r2SCAN predicts that tetragonal Cs-Pt-In compound CsPt2In (space group I-42d, no. 122) has a volume of 30 Å³ per atom.
r2SCAN+rVV10 gives orthorhombic CsTh2Se6 (cesium thorium selenide) (space group Immm, no. 71) a volume of 31 Å³ per atom.
PBEsol gives cubic W-Fe-Be compound WFe2Be (space group Fm-3m, no. 225) a volume of 11 Å³ per atom.
r2SCAN gives cubic Fe7Ge (iron germanide) (space group Im-3m, no. 229) a density of 8.07 g/cc, a ΔE vs. competing phases of 0 meV/atom, a cohesive energy Ec of 4.62 eV/atom and a D(EF) of 0.44 per eV per atom.
r2SCAN predicts that PbFCl-type yttrium oxide chloride has a density of 4.59 g/cc, a ΔE vs. competing phases of 17 meV/atom and a cohesive energy Ec of 6.18 eV/atom.
r2SCAN gives orthorhombic Hf3Zr5Si8O32 (space group C222, no. 21) a magnetic moment of 0.0 μ_B/atom.
r2SCAN gives trigonal Eu6N3I2Cl (space group P-3m1, no. 164) a density of 7.31 g/cc, a ΔE vs. competing phases of 8 meV/atom, a cohesive energy Ec of 4.12 eV/atom and a D(EF) of 0.54 per eV per atom.
r2SCAN predicts that tetragonal HgCd2I6 (mercury cadmium iodide) (space group I-42m, no. 121) has a calculated band gap Eg of 2.5 eV.
the Bethe-Salpeter equation (on r2SCAN's bands) predicts that monoclinic lutetium orthoniobate (space group P2/c, no. 13) has a BSE binding energy of the lowest singlet exciton of 1.101 eV, a first bright exciton energy above S1 of 744 meV, an energy of the first non-dark singlet exciton relative to the lowest singlet of 131 meV and an exciton singlet–triplet splitting of 80.1 meV.
r2SCAN gives hexagonal ZrCr2B6 (zirconium chromium boride) (space group P6/mmm, no. 191) (without spin polarization) a volume of 8 Å³ per atom.
r2SCAN+rVV10 gives orthorhombic PrI2Br (space group Cmcm, no. 63) a ΔHf of -1.8 eV/atom.
r2SCAN+U predicts that wolframite-type ferrous tungstate has a volume of 11 Å³ per atom. As measured, FeWO4 (P2/c) has a volume of 11.26 Å³/atom (diffraction).
r2SCAN predicts that tetragonal Mn3Co4Ge (manganese cobalt germanide) (space group I4/mmm, no. 139) has a density of 8.55 g/cc, a cohesive energy Ec of 4.25 eV/atom and a D(EF) of 0.63 per eV per atom.
r2SCAN+rVV10 predicts that monoclinic Na2PdO3 (sodium palladium oxide) (space group C2/m, no. 12) has a ΔHf of -1.3 eV/atom.
r2SCAN+rVV10 predicts that TlCrO2 (space group P21/m) has a magnetic moment of 0.0 μ_B/atom.
r2SCAN+rVV10 predicts that rhombohedral Cs4BaCl6 (cesium barium chloride) (space group R-3c, no. 167) has a magnetic moment of 0.0 μ_B/atom.
r2SCAN predicts that monoclinic AgAl(SO4)2 (space group C2/m, no. 12) has a magnetic moment of 0.0 μ_B/atom.
r2SCAN predicts that L21 Ni2TiGa has a magnetic moment of 0.0 μ_B/atom.
r2SCAN predicts that Ni2Co3O8 (space group R-3m) has a magnetic moment of 0.1 μ_B/atom.
r2SCAN+rVV10 gives tetragonal Mg3MnTe4 (magnesium manganese telluride) (space group P-4m2, no. 115) a volume of 33 Å³ per atom.
HSE06 predicts that orthorhombic yttrium sesquioxide (space group Pbcn, no. 60) has a calculated Eg (direct) of 5.96 eV. In the lab, Y2O3 (Ia-3) shows a band gap of 5.6 eV (approximate).
r2SCAN predicts that rhombohedral CsAgF6 (cesium silver fluoride) (space group R-3m, no. 166) has a density of 4.04 g/cc, a ΔE vs. competing phases of -35 meV/atom and a cohesive energy Ec of 2.63 eV/atom.
r2SCAN+U gives t-lithium iron dioxide (space group Pna21, no. 33) a maximum atomic magnetic moment μ_max of 3.71 Bohr magnetons, a magnetization of 0.00 T and a lowest energy among non-FM spin configurations, referenced to FM of -252.1 meV per magnetic atom. In the lab, LiFeO2 (tetragonal, I41/amd) shows an ordered moment of 4.5 μB (for Fe, 77 K).
r2SCAN gives monoclinic ThCI (space group C2/m, no. 12) a ΔHf of -1.0 eV/atom.